First-principles data

reaction Ni(CO)4* → Ni(CO)3* + CO* on Al/Ni-terminated NiAl(110) precovered with 4.3 CO per nm², surface cell area 0.94 nm² by harmonic transition-state theory on rev-vdW-DF2 (remark: this method missed its lab check on clean surfaces' barriers; any barrier to entering the layer is left out; may be too fast, as any rise to the separated fragments isn't counted) -> log₁₀ of the reaction probability per gas-surface collision at 300 °C, without blocking by the layer -2.3
MoPt (space group Pmma) by RPBE -> unit cell dimension a 4.5207 Å, b 2.7635 Å, cell length c 4.9937 Å [expt.: a = 4.475, b = 2.729, c = 4.914 Å (on the paper's own axes)]